tetragonal Cs₂F₆HgPd (space group P4/mmm, No. 123); DFT-r2SCAN; calculated Eg^dir: 1.78 eV
Li3H(NH2)2 (space group C2); DFT-HSE06; calculated Eg^dir: 5.69 eV; density: 1.06 g/cm3; energy above the convex hull of competing phases: 48 meV atom⁻¹
Fe4B6O13 (space group I-42m); r2SCAN+U; calculated Eg^dir: 2.73 eV
monoclinic F₅IPb₂Sn (space group Cm, No. 8); DFT-r2SCAN; calculated Eg^dir: 3.15 eV
LiSr2AlO4 (space group Cmc21); DFT-PBE; calculated Eg^dir: 3.16 eV
LaHI2 (space group P63/mmc); r2SCAN+rVV10; calculated Eg^dir: 3.34 eV
triclinic Br₃Cl₃OP₂ (space group P1̄, No. 2); r2SCAN+D4; calculated Eg^dir: 3.35 eV
orthorhombic GeS (space group Pnma); DFT-HSE06; calculated Eg^dir: 1.57 eV [expt.: smallest direct gap 1.6 eV (single crystal, room-temperature absorption)]
monoclinic BRbS₃ (space group P2₁/c, No. 14); DFT-HSE06; calculated Eg^dir: 3.57 eV
tetragonal CuNaSe₂Sn (space group P4/nmm, No. 129); DFT-HSE06; calculated Eg^dir: 0.67 eV
cubic CrF₃ (space group Pm3̄m, No. 221); r2SCAN+U; calculated Eg^dir: 3.22 eV
tetragonal K₄NiO₄ (space group I4̄2m, No. 121); DFT-r2SCAN; calculated Eg^dir: 0.33 eV